DFT results

With MACE-MPA-0 (machine-learned potential), we obtain for the La-Tb-Ag compound La2TbAg (#139) a volume per atom of 31 Å^3/atom.
Calculations on LaMn<sub>2</sub>SiGeC (P4mm) with PBEsol yield a volume per atom of 14 Å^3/atom.
Calculations on Au2CuGa (P4/mmm) with r2SCAN yield a volume per atom of 15 Å^3/atom.
With PBEsol, we obtain for CoAgAl<sub>2</sub> (Fm-3m) (at 5 GPa) a volume per atom of 13 Å^3/atom.
With r²SCAN+D3(BJ), we obtain for Hf<sub>2</sub>Sn<sub>3</sub>Te<sub>10</sub> (C2/m) a volume per atom of 32 Å^3/atom.
Experiment gives unstrained Cu3N (Pm-3m) a volume of 13.87 Å³/atom (diffraction). Calculations on cubic Cu<sub>3</sub>N (+1.6% biaxial strain in the (110) plane) with LDA yield a volume per atom of 13 Å^3/atom.
Calculations on YScSb (I4/mmm) with r2SCAN yield a volume per atom of 26 Å^3/atom.
With SevenNet-l3i5 (machine-learned potential), we obtain for LuAgOSe (P4/nmm) a volume per atom of 18 Å^3/atom.